Computed values

Within DFT (LDA), cubic PtCo4Fe (#216) is found to have a magnetization M of 1.63 μ_B/atom.
Within r2SCAN+D3(BJ), tetragonal distrontium iridium tetroxide (Sr2IrO4) (#139) is found to have a degree of spin polarisation around EF of -47.38 % and a maximum atom-resolved spin moment of 0.474 μB. As measured, Sr2IrO4 (single-layer Ruddlesden-Popper, tetragonal, I41/acd) has an ordered moment of 0.29 μB (for Ir, neutron powder diffraction).
monoclinic C5FeO5 (#15) (pressurized to 1 GPa) was studied in rVV10, where its atomic volume equals 14.1 Å³/atom. As measured, C5FeO5 (C2/c) at ambient pressure has a volume of 16.01 Å³/atom (diffraction).
PdNi2InSb (P3m1) was studied in DFT (r2SCAN), where its electronic DOS in a window of about ±0.2 eV centered on the Fermi energy equals 0.519 states/eV per atom, its Voigt–Reuss–Hill shear modulus equals 49.41 GPa, its E_Hill equals 132.1 GPa, its c11 equals 209.5 GPa, its c12 equals 133.0 GPa and its c13 equals 77.21 GPa.